Q: What does DFT-HSE06 give for Gd12Al17Si3O45N3 (P1)?
A: The theoretical electronic band gap is 4.16 eV.

Task: estimate the DFT-r2SCAN result for IrMnHf2 (Fm-3m, no. 225).
Answer: theoretical electronic band gap 0.00 eV

Task: estimate the r²SCANh result for Cu2Co3Hf3Sc2Ge2Sb3 (R3m, no. 160).
Answer: theoretical electronic band gap 1.06 eV

Task: estimate the HSE06+D3 result for AlCuCl4 (Pbca, no. 61).
Answer: theoretical electronic band gap 4.58 eV
As measured, AlCuCl4 (P-42c) has an optical gap of 4.39 eV (powder, diffuse reflectance).

Task: estimate the r²SCANh result for In5Bi3O12 (Ia-3d, no. 230).
Answer: theoretical electronic band gap 3.58 eV

Task: estimate the DFT-HSE06 result for La9GaSe11 (C2).
Answer: theoretical electronic band gap 0.12 eV

Q: What does DFT-HSE06 give for hexagonal NiSrO3?
A: The theoretical electronic band gap is 3.03 eV.

Task: estimate the DFT-HSE06 result for AuRb (P63/mmc, no. 194).
Answer: theoretical electronic band gap 3.22 eV

Q: What does QSGW give for Zn2SnSiAs4 (I-4)?
A: The theoretical electronic band gap is 1.64 eV.

Q: What does an optimally tuned hybrid with spin-orbit coupling give for ReAg3O4Te (P213, no. 198)?
A: The theoretical electronic band gap is 2.48 eV.

Task: estimate the DFT-HSE06 result for Mo6InLi11O24 (P1, no. 1).
Answer: theoretical electronic band gap 4.01 eV

Q: What does DFT-HSE06 give for Na2GaAlO4 (Pc)?
A: The theoretical electronic band gap is 5.26 eV.